[HSE06, corrected for spin-orbit coupling] α-uranium disilicide: ΔH_f = -0.61 eV/atom; vs experiment: formation enthalpy -131 kJ/mol, or -0.451 eV/atom (direct-reaction calorimetry)
[optB86b-vdW] YNiSb (space group F-43m): ΔH_f = -0.94 eV/atom
[PET-OMat (a learned potential that was trained on PBE), at its own relaxed structure and not DFT's] YAg2 (space group I4/mmm): ΔH_f = -0.35 eV/atom; vs experiment: formation enthalpy -79.8 kJ/mol (high-temperature direct synthesis calorimetry)
[RPBE] calcite-type zinc(II) carbonate: ΔH_f = -1.27 eV/atom; vs experiment: formation enthalpy -816 kJ/mol, or -1.69 eV/atom (trigonal)
[r2SCAN-L] TeCl4 (tellurium(IV) chloride) (space group C2/c): ΔH_f = -0.70 eV/atom; vs experiment: formation enthalpy -78 kcal/mol (298 K)
[r2SCANh] zinc-blende gallium monoarsenide (space group F-43m): ΔH_f = -0.48 eV/atom; vs experiment: formation enthalpy -71 kJ/mol (298 K)
[vdW-DF2] HgSO4 (space group Pmn21): ΔH_f = -0.94 eV/atom; vs experiment: formation enthalpy -707.5 kJ/mol (298 K)
[rVV10] α-caesium antimony chloride (space group P321): ΔH_f = -1.64 eV/atom
[vdW-DF-cx] cristobalite-type boron orthophosphate (space group I-4): ΔH_f = -2.36 eV/atom
[BEEF-vdW] BaSnS2 (space group P21/c): ΔH_f = -1.40 eV/atom
[HSE06+D3] Bi2I4O13 (space group P212121): ΔH_f = -0.54 eV/atom
[r2SCANh] α-anhydrous cadmium sulfate: ΔH_f = -1.55 eV/atom; vs experiment: formation enthalpy -933.2 kJ/mol, or -1.612 eV/atom (powder, standard thermochemical table)
[OFR2] cobalt triphosphide skutterudite: ΔH_f = -0.56 eV/atom; vs experiment: formation enthalpy -204.6 kJ/mol (298 K)
[HSEsol] yttrium hypocarbide electride: ΔH_f = -0.39 eV/atom
[vdW-DF3-opt2] rock-salt AgF (space group Fm-3m): ΔH_f = -0.98 eV/atom; vs experiment: formation enthalpy -202.9 kJ/mol (298 K)
[revTPSS] CdCl2-type CoCl2 (space group R-3m) (remark: it relaxed far from the starting structure): ΔH_f = -0.66 eV/atom; vs experiment: formation enthalpy -312.5 kJ/mol (hexagonal, 298 K)
[r2SCANh] pyrite-type rhodium diselenide (space group Pa-3): ΔH_f = -0.49 eV/atom
[RPBE] K2FeGe3Se8 (space group P21) (remark: it relaxed far from the starting structure): ΔH_f = -0.54 eV/atom
[RPBE] perovskite barium zirconium trisulfide: ΔH_f = -1.78 eV/atom
[revPBE] hexagonal phosphoric anhydride: ΔH_f = -1.81 eV/atom; vs experiment: formation enthalpy -2.209 eV/atom (hexagonal (H form), 298 K)
[optB86b-vdW] Sr3Cu2Sc2O5S2 (space group I4/mmm): ΔH_f = -2.59 eV/atom
[DFT-PBE] B2 RuAl (space group Pm-3m): ΔH_f = -0.64 eV/atom; vs experiment: formation enthalpy -124.1 kJ/mol (powder, direct synthesis calorimetry)
[r2SCANh] PrH2 (space group Fm-3m): ΔH_f = -0.75 eV/atom; vs experiment: formation enthalpy -208 kJ/mol
[vdW-DF2] monoclinic purple tungsten oxide: ΔH_f = -2.48 eV/atom; vs experiment: formation enthalpy -13800 kJ/mol (monoclinic)